DFT results

compound; symmetry; case; functional; cell volume per atom [Å^3/atom]; expt.
Mn3Ni6PdPt2; Pmm2, no. 25; -; DFT (PBEsol); 12.1; -
Ba2IrAl; R3m; -; DFT (PBEsol); 35.2; -
chlorothiazide form I (C7H6ClN3O4S2); -; +0.5% (001) biaxial strain; HSE06+D3; 11.4; unstrained C7H6ClN3O4S2 (P1): volume = 11.34 Å³/atom (130 K, diffraction)
Nb2Re2S7Te; Pm, no. 6; -; rVV10; 19.9; -
In2SeTe; Fmmm, no. 69; -0.75% (010) biaxial strain; DFT (PBEsol); 28.3; -
Ca3FeNb2O9; P-3m1, no. 164; external pressure of 6 GPa; DFT (PBEsol); 11.8; -
C6F8O4; P-1, no. 2; external pressure of 6 GPa; CHGNet 0.3.0+D3(BJ) (machine-learned potential); 9.6; -
Ir7Sn; Fm-3m, no. 225; +0.8% axial strain in the [110] direction; DFT (PBEsol); 14.7; -
BiO4Y; I41/amd, no. 141; -; MACE-MPA-0 (machine-learned potential); 16.2; -
tin monocarbide (SnC); P3m1, no. 156; -; WC; 15.9; -
AgIn6Sb; P4/mmm, no. 123; -; r2SCAN meta-GGA; 25.3; -
B2 RuV; Pm-3m, no. 221; external pressure of 16 GPa; BLYP; 13.3; RuV (Pm-3m) at ambient pressure: volume = 13.37 Å³/atom (diffraction)
NbV6W; P4/mmm, no. 123; -; SevenNet-l3i5 (machine-learned potential); 14.2; -
SnPb4SeTe4; I4/mmm; -; DFT (PBEsol); 32.1; -
Co6IrTi5; Cmmm, no. 65; -; SevenNet-l3i5 (machine-learned potential); 13.1; -
Ba3Pd4SrTe4; C2, no. 5; +1.5% (010) biaxial strain; DFT (PBEsol); 28.4; -
PbCdSe2; P4/mmm; -; r2SCAN meta-GGA; 26.3; -
Nb2Si2V; P4/mbm, no. 127; -; SCAN; 15.0; -
urea phase I (CH4N2O); -; -; r2SCAN+D3(BJ); 8.7; volume = 9.09 Å³/atom (60 K, diffraction)
Pt2Ag5Au5; Pmmm; +2% uniaxial strain along [010]; DFT (PBEsol); 16.5; -
AlCuMg3PtY3; P-6, no. 174; -; r2SCAN meta-GGA; 22.2; -
C6H6B2F2O4; P-1, no. 2; -; r2SCAN+D4; 9.1; volume = 9.34 Å³/atom (100 K, diffraction)
ScWMo4; C2/m; -1% uniaxial strain along [001]; DFT (PBEsol); 15.8; -
O17Ti9; P-1, no. 2; +1% (010) biaxial strain; GFN1-xTB (tight binding); 9.5; unstrained O17Ti9 (P-1): volume = 10.53 Å³/atom (diffraction)
Cd4HgS2Te3; R3m, no. 160; -; PET-OMAD-S (machine-learned potential); 30.3; -
Ir3Nb4Rh; Pmmm, no. 47; -; r2SCAN+rVV10; 15.7; -
In2GaAl2Sb5; I-4m2; -; mBEEF; 31.5; -
Ag2As2AuK3; C2/m, no. 12; -1.2% (001) biaxial strain; DFT (PBEsol); 26.3; -
Al3As7Ga3In; R3m, no. 160; -; HSE06 hybrid DFT; 23.7; -
C4H12Si; Pnma, no. 62; external pressure of 2 GPa; HSE06+D3; 7.9; -
Br4Cl2Cs2Se; I4/mmm, no. 139; -; HSE06 hybrid DFT; 35.8; -
TaCo7; Fm-3m; -; EAM (force field); 11.9; -